First-principles data

At the r2SCAN meta-GGA level, Os₂TaAl (Fm3̄m) shows an energy of formation of -0.65 eV/atom.
At the r²SCAN+rVV10 level, BaMg₃Te₄ (I4̄2m) shows an energy of formation of -1.20 eV/atom.
At the r2SCAN meta-GGA level, Na₉Sr₃Ni₃MoF₂₄ (P1) (element: Na) shows a mean binding energy of the Na of 4.31 eV per atom, a mean voltage for removing all the Na of 4.31 V, a swelling with the Na, against the emptied crystal of 19.3 %, an energy above rivals with all the Na removed of 45 meV per atom and a specific energy as a cathode for Na of 868 Wh/kg.
According to r2SCAN meta-GGA, MnVSe₂ (R3m) has a net moment of 0.00 μB/atom.
At the r2SCAN meta-GGA level, ScCrF6 (Fm-3m) shows a shear modulus of 51 GPa and a Young's modulus of 133 GPa.
According to DFT (PBE), thortveitite-type Sc₂Ge₂O₇ (C2/m) has a net moment of 0.00 μB/atom.
According to r2SCAN meta-GGA, Sc₄Sn₃S₁₂ (P2/m) has a calculated band gap of 0.86 eV.
According to r2SCAN meta-GGA, CoNi₆Pd (P4/mmm) has a volume of 11.2 Å³/atom.
At the r²SCAN+U level, LiCrVF₆ (P3̄1c) shows a volume of 10.8 Å³/atom.
At the r²SCAN+U level, CoB2O4 (C2/c) shows a largest atomic moment of 2.62 μB, a magnetisation of 0.00 T and a lead of parallel spins over the best other order of -5.5 meV per magnetic atom.
At the DFT (PBE) level, huntite-type GdAl₃(BO₃)₄ shows an energy of formation of -2.80 eV/atom.
According to PBEsol+DMFT at 600 K with a fixed double counting, paramagnetic, MnAs (F-43m) (double counting: fixed, kelvin: 600) has a paramagnet's gap by DMFT of 0.0 eV, a paramagnet's largest lasting local moment along one axis by DMFT of 3.6 μB and a largest instantaneous local moment along one axis by DMFT of 3.73 μB. In the lab, MnAs (P63/mmc) shows a band gap of 0 eV (metallic, no gap).
At the r2SCAN meta-GGA level, Ni₆GeS₂ (I4mm) shows a density of 7.36 g/cm³, an energy above competing phases of 42 meV/atom, a cohesive energy of 4.50 eV/atom and a states at Fermi level of 0.52 per eV per atom.
At the r2SCAN meta-GGA level, MgSn4S8 (F-43m) shows an energy of formation of -0.58 eV/atom.
According to r²SCAN+U, Cr2Si2O7 (C2/m) has a volume of 10.5 Å³/atom.
At the r2SCAN meta-GGA level, NaRhAs (P4/nmm) shows a volume of 18.9 Å³/atom.
According to RPBE, LuOCl (P4/nmm) (compare: structure) has a volume in RPBE of 22.63 Å³ per atom and a formation energy in RPBE of -2.830 eV per atom. Experimentally, LuOCl (R-3m) has a formation enthalpy of -976.9 kJ/mol (powder, average of published experimental values).
At the r²SCAN+rVV10 level, NaH4BO4 (P2) shows a calculated band gap of 5.58 eV.
According to r²SCAN+rVV10, CsLiWO₄ (F4̄3m) has a calculated band gap of 4.88 eV.
At the r2SCAN meta-GGA level, monoclinic LiYO₂ (P2₁/c) shows a net moment of 0.00 μB/atom.
According to r²SCAN+U, CuIn₂TiO₆ (Pmmn) has a volume of 11.8 Å³/atom.
According to r²SCAN+rVV10, MnSc2O2I4 (P-4m2) has a net moment of 0.00 μB/atom.
At the r2SCAN meta-GGA level, CsAuS (Cmcm) (no spin) shows an energy of formation of -0.91 eV/atom.
At the HSEsol level, Tl₂CdSnSe₄ (I4̄2m) shows a calculated least direct gap of 0.96 eV, a density of 7.25 g/cm³ and an energy above competing phases of -14 meV/atom. In the lab, it shows a band gap of 1.39 eV (optical) and a density of 7.144 g/cm³ (α, tetragonal, from X-ray lattice parameters).